| Compound | Space group | System | Theory | Remark | Result | experiment |
|---|---|---|---|---|---|---|
| CuAlO2 (copper aluminum oxide) | #160 | - | rigid-ion Morse (force field) | - | volume 9 Å³/atom | CuAlO2 (R-3m): volume = 10.04 Å³/atom (diffraction) |
| Al2Ni7Ge2 | #187 | - | PBE | - | formation energy -0.4 eV/atom | - |
| SnInCu6 | #123 | at the lattice parameters of Ag6InSn | PBE | - | mean distance to the nearest neighbour 2.984 Å; mean distance from the Cu site to its 12 nearest neighbours 3.007 Å | - |
| CuAl2 | #164 | - | PW91 | - | density of states within about 0.2 eV of the Fermi level 0.265 states/eV per atom; mean Fermi velocity 9.707 10⁵ m/s | - |
| VGeSi | #22 | - | MS2 | - | computed band gap 0.0 eV | - |
| ordered HfSe1.75Te0.25 | #6 | +2% equibiaxial strain in (001) | PBE+D3(BJ) | - | longest distance from Se to its first shell of neighbours 2.690 Å; strain normal to the (001) plane -0.905 % | - |
| LaMg7 | #123 | -1% equibiaxial strain in (001) | PBEsol | - | volume 24 Å³/atom | - |
| ZrHfSrBaO6 | #129 | +3% shear deformation between [001] and [110] | PBEsol | - | energy relative to the unstrained cell 3.285 meV/atom; shear stress 2.465 GPa | - |
| Ca2LuCoO5 | Ima2 | - | r2SCAN | - | largest spin moment on one atom 2.810 μB | - |
| In2Al5 | C2/m | +0.5% biaxial strain in the (100) plane | PET-OMAD-S (machine-learned potential) | - | energy relative to the unstrained cell 0.207 meV/atom; mean in-plane stress, positive in tension 0.331 GPa | - |
| InGa2AsSb2 | #119 | +4.5% shear deformation between [001] and [110] | WC | - | density of states within about 0.2 eV of the Fermi level 0.380 states/eV per atom | - |
| Co2CaSi4O12 | #5 | - | HSE03 | - | magnetic moment 0.4 μB/atom | - |
| Co3Fe5 | Cmm2 | at 12 GPa | PBEsol | - | lattice constant a 2.737 Å; lattice constant b 3.883 Å; lattice constant c 15.50 Å; density 9.191 g/cm³; mean distance to the nearest neighbour 2.370 Å; mean distance from the Co site to its 12 nearest neighbours 2.494 Å | - |
| ordered Sn0.3Ge0.7 | #160 | - | rev-vdW-DF2 | doubtful | density of states within about 0.2 eV of the Fermi level 0.079 states/eV per atom | - |
| B3BiAsSb | P3m1 | - | GLLB-SC | - | electron effective mass 0.17 m_e | - |
| TiLiCs2F6 | #225 | external pressure of 3 GPa | PBEsol | - | lattice constant a 8.358 Å; density 4.945 g/cm³; mean distance to the nearest neighbour 2.202 Å; mean distance from the Li site to its 6 nearest neighbours 2.191 Å | - |